Task: estimate the r²SCAN+rVV10 result for Y2TeS2 in Immm.
Answer: V/N 29.9 Å^3/atom

Q: What does DFT (r2SCAN) give for YCuSi in P63/mmc?
A: The V/N is 18.6 Å^3/atom.
As measured, it has a volume of 18.49 Å³/atom (diffraction).

Q: What does DFT (r2SCAN) give for Na2UO4 in Pbca?
A: The V/N is 14.3 Å^3/atom.
When Na2UO4 (Pccn) is measured, the volume is 14.49 Å³/atom (diffraction).

Task: estimate the DFT (r2SCAN) result for Rh2P in Fm-3m.
Answer: V/N 13.9 Å^3/atom
In the lab, it shows a volume of 13.85 Å³/atom (diffraction).

Task: estimate the DFT (r2SCAN) result for LiTiO2 in I4_1/amd.
Answer: V/N 8.6 Å^3/atom

Task: estimate the DFT (r2SCAN) result for In2AlAs3 in Cc.
Answer: V/N 26.4 Å^3/atom

Q: What does hybrid DFT (HSE06) give for HfMoN2 in P6_3/mmc?
A: The V/N is 10.7 Å^3/atom.

Q: What does r²SCAN+rVV10 give for NbW4 in C2/m?
A: The V/N is 16.1 Å^3/atom.

Q: What does DFT (r2SCAN) give for SrLaAu3 in Cmcm?
A: The V/N is 26.9 Å^3/atom.

Q: What does DFT (r2SCAN) give for Mg3FeO6 in P1?
A: The V/N is 10.2 Å^3/atom.

Q: What does r²SCAN+U give for Ba3V4O13 in C2/c?
A: The V/N is 16.9 Å^3/atom.
Experiment gives it a volume of 16.68 Å³/atom (diffraction).

Q: What does r²SCAN+rVV10 give for BaIn2P2 in P2_1/m?
A: The V/N is 27.2 Å^3/atom.
Experiment gives it a volume of 26.92 Å³/atom (90 K, diffraction).

Q: What does DFT (PBEsol) give for Y12Ni6Pb in Im-3?
A: The V/N is 23.4 Å^3/atom.

Task: estimate the r²SCAN+rVV10 result for antifluorite dipotassium telluride.
Answer: V/N 44.6 Å^3/atom
In the lab, it shows a volume of 45.15 Å³/atom (diffraction).

Task: estimate the DFT (r2SCAN) result for lanthanum zirconium oxide in Cmc2_1.
Answer: V/N 14.8 Å^3/atom
Experiment gives La2Zr2O7 (Fd-3m) a volume of 14.26 Å³/atom (diffraction).

Q: What does DFT (r2SCAN) give for Sc3TiO6 in Ia-3?
A: The V/N is 11.6 Å^3/atom.